Simulation summary

compound & symmetry & case & theory & remark & result & experiment \\
\hline
cubic antiperovskite Ca$_3$GeO & - & +2% biaxial strain parallel to (001) & DFT-LDA & - & reflectivity R(λ = 589 nm) 39.01 %; real part of the complex refractive index at 589 nm 3.319; optical extinction coefficient at a wavelength of 589 nm 1.764; real part of the complex refractive index at 193 nm 0.809; optical extinction coefficient at a wavelength of 193 nm 1.517 & - \\
Mg2SiS4 & P-3m1 & -2% uniaxial strain along [11-20] & DFT (PBEsol) & - & V/N 19.5 Å^3/atom & - \\
Pb3CdS4 & I4/mmm & - & MACE-MPA-0 (machine-learned potential) & - & ΔH$_f$ -0.50 eV per atom & - \\
SnGe$_3$Se$_2$Te$_2$ & R3m, #160 & uniaxially strained by -0.75% along [1$\bar{1}$00] & r2SCAN+rVV10 & - & mean ε$_{trans}$ 0.278 % & - \\
Au$_3$PSSe$_3$ & Cm, #8 & - & HSE06 hybrid DFT & doubtful: it relaxed to a cell whose proportions differ from the given one's by over 8% & V/N 24.4 Å^3/atom & - \\
Ti$_2$GaC & R3m, #160 & - & HSE06 hybrid DFT & - & calculated bandgap 0.00 eV & - \\
Pt$_2$NiAgCo$_8$ & P2/m, #10 & uniaxially strained by -2% along [010] & DFT (PBEsol) & - & largest Ag–ligand distance in the first coordination shell 2.747 Å; mean ε$_{trans}$ 0.867 % & - \\
face-centered cubic Ar & - & 4.5 GPa & r2SCAN meta-GGA & - & calculated lowest direct bandgap 10.12 eV & Ar (Fm-3m) at ambient pressure: band gap = 14.15 eV \\
In$_2$Al$_4$AsPSb$_4$ & Cm, #8 & shear strain of +1.12% between the [001] and [010] directions & DFT (PBEsol) & doubtful: the k-mesh, or the interpolation on it, may be too coarse & strain-induced change in total energy 0.197 meV per atom; shearing stress (τ) 0.225 GPa & - \\
PuS & P6$_3$/mmc, #194 & starting prototype: NiAs & DFT-LDA & - & magnetic moment per atom 2.78 μ_B/atom & - \\
B19 TiAu martensite & - & 10 GPa & OFR2 & doubtful & magnetic moment per atom 0.49 μ_B/atom & - \\
Ga$_2$AlN$_2$P & Imm2, #44 & -0.5% biaxial strain parallel to (010) & HSE06 hybrid DFT & - & calculated lowest direct bandgap 1.225 eV; median of the optical transition energies 7.048 eV & - \\